{"compound": "Pb6Se5Te", "space_group": "P3m1", "method": "PBE", "remark": "without LO-TO splitting", "highest Γ-point phonon frequency [1/cm]": 142}
{"compound": "marcasite-type FeSe2", "space_group": "Pnnm, #58", "method": "SevenNet-0 (machine-learned potential)", "cell volume per atom [A^3/atom]": 16.7, "lab value": "volume = 16.61 Å³/atom (diffraction)"}
{"compound": "As2BiGa3", "space_group": "I-4m2, #119", "method": "PBE", "formation enthalpy [eV/atom]": -0.18}
{"compound": "BiSbO4", "space_group": "P-4m2", "method": "PBE", "remark": "doubtful", "mean NN distance [Å]": 2.182, "c [Å]": 5.860, "Sb-site bond length averaged over the 4 nearest neighbours [Å]": 2.079}